DFT results

cubic LiPb (Fd-3m) / r2SCAN / volume: 25 Å³/atom [experiment: LiPb (R-3m): volume 22.21 Å³/atom (diffraction)]
rhombohedral HfSnO4 (R-3m) / SevenNet-l3i5 (machine-learned potential) / volume: 11 Å³/atom
orthorhombic In2GaNAs2 (Imm2) / SevenNet-0 (machine-learned potential) / volume: 22 Å³/atom
tetragonal Ag6InSn (P4/mmm) / BLYP / volume: 21 Å³/atom
orthorhombic La2Fe2Cd (Pbam) / PBE / volume: 24 Å³/atom
hexagonal vanadium monocarbide (P6_3/mmc) / rev-vdW-DF2 / volume: 11 Å³/atom [experiment: VC (Fm-3m): volume 9.14 Å³/atom (diffraction)]
orthorhombic Zr3Hf3N8 (Imm2) / PET-OMAD-S (machine-learned potential) / volume: 13 Å³/atom
tetragonal NbSi2C3 (I-4m2) / r2SCAN / volume: 12 Å³/atom